Computed values

scandium(III) oxide (P63/mmc) / DD-PBE0 / computed band gap 5.3 eV; vs lab value: Sc2O3 (Ia-3): band gap = 6.0 eV (approximate)
TiZnIn2 (P4/mmm), at the lattice parameters of ScZnIn2 / HISS / computed band gap 0.0 eV
Sr2CuIrIn4 (Amm2) / vdW-DF2 / computed band gap 0.0 eV
Li2CaMgBr5Cl (P1) / optB88-vdW / computed band gap 4.1 eV
omega-Zr (P6/mmm) / MS2 / computed band gap 0.0 eV; vs lab value: band gap = 0 eV (ω, a metal, no gap)
α-krypton(II) fluoride (I4/mmm), 6 GPa / HISS / computed band gap 5.9 eV
CuAlSSe (Cc) / rSCAN / computed band gap 1.9 eV
SrAg3AlGa (P63/mmc) / HSE06 hybrid DFT / computed band gap 0.0 eV
CrNiP (P-62m) / TPSS / computed band gap 0.0 eV
In3NAs2 (P3m1), ε = +3% along [0001], all other strain components zero / HSE06 hybrid DFT / computed band gap 0.0 eV
NiAu4In (P4/mmm) / r²SCAN+rVV10 / computed band gap 0.0 eV
InGa3PSb3 (P3m1), +2% uniaxial strain along [0001] / GAM / computed band gap 0.0 eV
Sb2Te3 (C2/m) / r²SCAN+D3(BJ) / computed band gap 0.3 eV; vs lab value: Sb2Te3 (rhombohedral, R-3m): band gap = 0.3 eV
Ti2GaO (R3m) / vdW-DF3-opt1 / computed band gap 0.0 eV
AlIn3O6 (R3) / DD-RSH-CAM / computed band gap 4.6 eV
BaMgAu2Sn (F222) / HSE12s / computed band gap 0.0 eV
SnSi5As8 (Pm) / HSEsol+SOC / computed band gap 0.0 eV
Ga3AlN4 (R-3m), on the lattice of Sc3AlN4 / DFT-LDA / computed band gap 0.3 eV; vs lab value: Al0.25Ga0.75N (alloy, amorphous): optical gap = 4.1 eV (film, from transmission cutoff near 300 nm, UV-visible transmission)
Ti8Pb3Ge (Imm2) / HISS / computed band gap 0.0 eV
HfWGe2Si2 (P4mm) / MS-PBEl / computed band gap 0.0 eV
Ta2AuAl (Cmm2) / HSEsol+SOC / computed band gap 0.0 eV
wurtzite zinc(II) oxide (P63mc), under biaxial strain of -1.5% in the (10-10) plane / rev-vdW-DF2 / computed band gap 0.7 eV; vs lab value: unstrained ZnO (P63mc): band gap = 3.3 eV (298 K)
GaAl3SbAs3 (R3m), ε = -3.6% along [1-100], all other strain components zero / HSE06 hybrid DFT / computed band gap 0.7 eV
CdZn3S4 (Amm2) / HISS / computed band gap 3.5 eV; vs lab value: Cd0.25Zn0.75S (alloy, P63mc): band gap = 3.2 eV (film, optical absorption)
Pb2MgSnS4 (Pmm2), on the lattice of Pb2CdSnS4 / HSE06 hybrid DFT / computed band gap 0.2 eV
Hf4InSnN2 (P-6m2) / BEEF-vdW / computed band gap 0.0 eV
KAgHfF6 (P312) / TPSSh / computed band gap 4.7 eV
SrPdAl3 (I4mm) / AM05 / computed band gap 0.0 eV
2H-WS2 (P63/mmc), +2% uniaxial strain along [1-100], other dimensions held / HSE06+D3(BJ) / computed band gap 1.4 eV; vs lab value: unstrained WS2 (2H, P63/mmc): band gap = 1.4 eV (bulk, indirect)
Cd3Hg2S3Se2 (R3m) / WC / computed band gap 0.0 eV
ZrTaSi2O7 (C2) / HSE06 hybrid DFT (remark: doubtful: a missing or small moment may come from starting with too little spin, or none) / computed band gap 0.0 eV
InGaAl4N6 (Cm) / HSE06 hybrid DFT / computed band gap 3.6 eV